First-principles data

Al1 As1 Ca2 O6 (space group #225) | r2SCAN | static dielectric constant 25.5
Cl3 P1 Zn3 (space group #6) | r2SCAN | static dielectric constant 8.0
ordered Ga0.75Al0.25P0.25As0.75 (space group #25), uniaxially strained by +0.75% along [010] | r2SCAN | static dielectric constant 12.2
PbSnO3 (space group R-3), at 6 GPa | r2SCAN | static dielectric constant 13.0; vs observed: PbSnO3 (phase not stated) at ambient pressure: static permittivity 12 (ceramic, 293 K, at 1 MHz)
SrBi2HfO6 (space group R3) | r2SCAN+D3(BJ) | static dielectric constant 37.1
Al2 Se5 (space group #87), +0.5% biaxial strain parallel to (001) | r2SCAN+D3(BJ)-ATM | static dielectric constant 21.9
CaAl2TiO6 (space group R-3) | PBEsol | static dielectric constant 17.3
magnesium selenate (space group #82), +0.75% biaxial strain parallel to (001) | PBEsol | static dielectric constant 3.8
Na1 Nb1 Se3 (space group #148) | PBEsol (remark: doubtful) | static dielectric constant 21.3
As1 Ba1 Bi1 O6 (space group #149) | r2SCAN | static dielectric constant 11.6
cadmium sulphide (space group #136) | r2SCAN | static dielectric constant 8.5; vs observed: CdS (P63mc): static permittivity 9.4
ordered Ta0.75Nb0.25CoGe (space group #215) | PBEsol | static dielectric constant 30.1
ordered CsNa0.75Li0.25Se (space group #121) | r2SCAN | static dielectric constant 8.9
spinel ZnGa2O4 (space group Fd-3m) | PBEsol | static dielectric constant 11.2; vs observed: static permittivity 9.8 (spinel, ceramic)
Cu3 In1 O6 Y2 (space group #12), P = 8 GPa | PBEsol | static dielectric constant 10.2
Cs1 K1 Si1 Te4 Zn1 (space group #23) | PBEsol (remark: doubtful) | static dielectric constant 10.9
Bi3 Cs1 Mg4 (space group #123) | r2SCAN (remark: doubtful) | static dielectric constant 14.6
Si2SO3 (space group C2) | r2SCAN+D3(BJ)-ATM | static dielectric constant 4.8
Br5 Cs2 I1 Ti1 (space group #107), -0.5% biaxial strain parallel to (110) | PBEsol (remark: doubtful) | static dielectric constant 8.9
ordered HgAs1.25P0.75 (space group #1) | PBEsol (remark: doubtful) | static dielectric constant 19.6
ordered BeS0.5Te0.5 (space group #122), +2.4% biaxial strain parallel to (001) | r2SCAN | static dielectric constant 8.2
NaK2I3 (space group I4/mmm) | r2SCAN | static dielectric constant 9.8
SrCa5O6 (space group C2/m), -1% biaxial strain in the (001) plane | PBEsol | static dielectric constant 16.7
Br1 Cl4 Fr2 Na3 (space group #8) | PBEsol | static dielectric constant 6.6
CdAlGaSe3Te (space group P1), +1.5% biaxial strain in the (100) plane | r2SCAN | static dielectric constant 9.6
As2 Ca1 Mg1 Sr1 (space group #36) | PBEsol (remark: doubtful) | static dielectric constant 17.4
Ba6 S1 Se1 Te4 (space group #12) | PBEsol | static dielectric constant 13.7
Ca1 K2 O4 Sn1 (space group #10) | r2SCAN | static dielectric constant 10.9
M-type LuTaO4 (space group C2/c), -0.5% uniaxial strain along [001] | r2SCAN | static dielectric constant 19.0; vs observed: unstrained LuTaO4 (M'-type fergusonite, P2/a, P2/c): static permittivity 16.2 (ceramic, 300 K, infrared reflectivity fit)
Br4 I2 In1 Na1 Sr2 (space group #1) | r2SCAN | static dielectric constant 9.4
Ge4 O9 Sn1 (space group #5) | PBEsol | static dielectric constant 21.2
ordered Sc0.6In0.2Ga0.2N (space group #160) | PBEsol | static dielectric constant 45.2